## Ge3Si3N8 [R-3m, rhombohedral], +0.5% biaxial strain in the (0001) plane
PBE+D3(BJ) results
electron effective mass: 0.36 m_e

## scheelite strontium tungstate, at 8 GPa
PBE results
lowest optical phonon at the zone centre (negative if imaginary): 69.43 cm⁻¹

## MgSnO3 [R32]
PBEsol results
formation energy: -2.19 eV/atom

## intermetallic PdPt2Ni9 [Cmmm, orthorhombic]
PBE results
density of states within about 0.4 eV of the Fermi level: 1.506 states/eV per atom
spin polarisation near the Fermi level: -59.58 %
largest spin moment on one atom: 0.728 μB

## ilmenite lithium niobate
PET-OMAD-S (machine-learned potential) results
lowest optical phonon at the zone centre (negative if imaginary): 156.8 cm⁻¹

## Ni2Pd2GeSi3 [Pm, monoclinic], +0.5% biaxial strain in the (001) plane
PBEsol results
lattice constant a: 5.421 Å
lattice constant b: 3.422 Å
lattice constant c: 5.875 Å
density: 7.422 g/cm³
mean distance to the nearest neighbour: 2.348 Å
shortest distance from Ge to its first shell of neighbours: 2.332 Å

## ScSbSe2Te [R3m, rhombohedral]
PBE results
computed band gap: 0.51 eV

## ScHfFe4 [F-43m], -1.5% biaxial strain in the (110) plane
PBEsol results
density: 9.371 g/cm³
mean distance to the nearest neighbour: 2.528 Å
shortest distance from Sc to its first shell of neighbours: 2.794 Å
longest distance from Sc to its first shell of neighbours: 2.972 Å
strain normal to the (110) plane: 1.260 %

## InAlSn2O6 (indium aluminum tin oxide) [R3, rhombohedral], +0.5% biaxial strain in the (0001) plane
PET-OMat-S+D3(BJ) (machine-learned potential) results
energy relative to the unstrained cell: 0.508 meV/atom
mean in-plane stress, positive in tension: 1.328 GPa

## silicon nitride [Fd-3m, cubic], on the lattice of Ge3N4
HSE06@PBE results
computed smallest direct gap: 4.088 eV
expt.: unstrained Si3N4 (cubic spinel, Fd-3m): band gap = 4.8 eV (powder, soft X-ray absorption and emission spectroscopy)

## TaMoS2Te2, 2D slab
PBE results
work function: 4.46 eV

## TaFeP (tantalum iron phosphide) [Pnma, orthorhombic]
PBE results
volume: 12.7 Å³/atom

## gallium phosphide, -2% uniaxial strain along [110]
LDA results
computed band gap: 1.26 eV
expt.: unstrained GaP (F-43m): band gap = 2.2 eV

## SrCo2Nb2O9 (strontium cobalt niobium oxide) [Cmc21, orthorhombic]
r2SCAN results
largest spin moment on one atom: 2.790 μB

## W2MoS6 (tungsten molybdenum sulfide), 2D slab
PBEsol results
electron effective mass: 0.39 m_e

## rock-salt BaTe [Fm-3m]
LDA results
shear modulus (Hill average): 19.96 GPa
Young's modulus (Hill average): 50.76 GPa
elastic constant C11: 92.85 GPa
elastic constant C12: 9.08 GPa
elastic constant C44: 11.54 GPa

## Na3Cl2Br [P-6m2, hexagonal]
SevenNet-0 (machine-learned potential) results
volume: 24.8 Å³/atom

## SnSiGe2 [P3m1, trigonal], +1.2% uniaxial strain along [11-20]
r2SCAN results
lowest optical phonon at the zone centre (negative if imaginary): 44.39 cm⁻¹

## PdMnSb (palladium manganese antimonide) [F-43m, cubic], on the lattice of NiMnSb
PBEsol results
magnetic moment: 1.33 μB/atom
expt.: unstrained PdMnSb (C1b, F-43m): saturation moment per atom = 1.32 μB

## Ga2AlAs3 (gallium aluminum arsenide) [I-4m2, tetragonal]
PBE results
bulk modulus: 63 GPa

## δ′-niobium nitride
PET-OMat-S (machine-learned potential) results
bulk modulus: 299 GPa
expt.: NbN (hexagonal epsilon-NbN, P63/mmc): bulk modulus = 373.3 GPa (ceramic, 300 K, ultrasonic interferometry)

## ZnCdW2O8 [P2], +1.6% uniaxial strain along [100]
r2SCAN results
electron effective mass: 1.93 m_e

## Ge5C3 [P3m1, trigonal]
r2SCAN results
formation energy: 1.10 eV/atom

## ZrTiN2 [P4/mmm], at 6 GPa
PBEsol results
remark: without LO-TO splitting
highest zone-center phonon: 602 cm-1